Boltzmann equation in r2SCAN predicts that SrY₂O₄ (strontium yttrium oxide) (#63) has an off-diagonal share of the lattice thermal conductivity at room temperature from r2SCAN Boltzmann transport of 4.36 %, a κph anisotropy ratio (max/min, 300 K, r2SCAN-BTE) of 1.85, a κ_lat along the lowest-conductivity axis (T = 300 K, BTE, r²SCAN) of 6.11 W m-1 K-1, a r2SCAN BTE mode-averaged phonon linewidth normalized by frequency at room temperature of 1.79 % and a r²SCAN-calculated mean κph at room temperature of 8.28 W m-1 K-1. When SrY2O4 (Pnma) is measured, the thermal conductivity is 7.6 W/(m K) (polycrystal, 99% dense, 300 K, laser flash with DSC heat capacity).
Boltzmann equation in r2SCAN+rVV10 gives 3R-ZrCl2 (R3m) an off-diagonal share of the lattice thermal conductivity at room temperature from r2SCAN Boltzmann transport of 0.11 %, a κph anisotropy ratio (max/min, 300 K, r2SCAN-BTE) of 19.66, a κ_lat along the lowest-conductivity axis (T = 300 K, BTE, r²SCAN) of 1.89 W m-1 K-1, a r2SCAN BTE mode-averaged phonon linewidth normalized by frequency at room temperature of 0.37 % and a mean κ_lat at room temperature obtained by solving the phonon Boltzmann equation with r2SCAN force constants of 25.36 W m-1 K-1.
Boltzmann equation in r2SCAN gives wurtzite-stannite copper zinc silicon sulfide an off-diagonal share of the lattice thermal conductivity at room temperature from r2SCAN Boltzmann transport of 2.09 %, a κph anisotropy ratio (max/min, 300 K, r2SCAN-BTE) of 1.32, a κ_lat along the lowest-conductivity axis (T = 300 K, BTE, r²SCAN) of 6.52 W m-1 K-1, a mean fractional phonon linewidth ⟨Γ/ω⟩ at room temperature from r²SCAN of 2.3 % and a mean κ_lat at room temperature obtained by solving the phonon Boltzmann equation with r2SCAN force constants of 7.57 W m-1 K-1.
Boltzmann equation in r2SCAN predicts that Ag2BeGeO4 (I-4) has an off-diagonal share of the lattice thermal conductivity at room temperature from r2SCAN Boltzmann transport of 15.95 %, a κph anisotropy (most conductive over least conductive direction) at room temperature in r2SCAN of 1.55, a lowest directional κL at room temperature (r2SCAN) of 1.25 W m-1 K-1, a mean fractional phonon linewidth ⟨Γ/ω⟩ at room temperature from r²SCAN of 4.2 % and a mean κ_lat at room temperature obtained by solving the phonon Boltzmann equation with r2SCAN force constants of 1.71 W m-1 K-1.
Boltzmann equation in r2SCAN+rVV10 gives ordered Mg₀.₂Cd₀.₈S (#82) an off-diagonal share of the lattice thermal conductivity at room temperature from r2SCAN Boltzmann transport of 1.44 %, a κph anisotropy ratio (max/min, 300 K, r2SCAN-BTE) of 1.27, a κ_lat along the lowest-conductivity axis (T = 300 K, BTE, r²SCAN) of 5.74 W m-1 K-1, a r2SCAN BTE mode-averaged phonon linewidth normalized by frequency at room temperature of 1.20 % and an isotropically averaged lattice contribution to the thermal conductivity at room temperature (vdW-corrected r2SCAN) of 6.8 W m-1 K-1.
Boltzmann equation in r2SCAN gives BaGa₂Te₂Se₂ (#66) an off-diagonal share of the lattice thermal conductivity at room temperature from r2SCAN Boltzmann transport of 6.26 %, a κph anisotropy (most conductive over least conductive direction) at room temperature in r2SCAN of 2.61, a lowest directional κL at room temperature (r2SCAN) of 0.88 W m-1 K-1, a mean fractional phonon linewidth ⟨Γ/ω⟩ at room temperature from r²SCAN of 1.8 % and a mean κ_lat at room temperature obtained by solving the phonon Boltzmann equation with r2SCAN force constants of 1.40 W m-1 K-1.
Boltzmann equation in r2SCAN gives Zn₃Sn₂O₇ (#36) an off-diagonal share of the lattice thermal conductivity at room temperature from r2SCAN Boltzmann transport of 10.11 %, a κph anisotropy ratio (max/min, 300 K, r2SCAN-BTE) of 1.04, a κ_lat along the lowest-conductivity axis (T = 300 K, BTE, r²SCAN) of 5.84 W m-1 K-1, a r2SCAN BTE mode-averaged phonon linewidth normalized by frequency at room temperature of 2.11 % and a mean κ_lat at room temperature obtained by solving the phonon Boltzmann equation with r2SCAN force constants of 5.99 W m-1 K-1.
Boltzmann equation in r2SCAN gives Ba₃W₂O₉ (#167) an off-diagonal share of the lattice thermal conductivity at room temperature from r2SCAN Boltzmann transport of 23.59 %, a κph anisotropy (most conductive over least conductive direction) at room temperature in r2SCAN of 1.18, a lowest directional κL at room temperature (r2SCAN) of 1.39 W m-1 K-1, a mean fractional phonon linewidth ⟨Γ/ω⟩ at room temperature from r²SCAN of 3.8 % and a mean κ_lat at room temperature obtained by solving the phonon Boltzmann equation with r2SCAN force constants of 1.47 W m-1 K-1.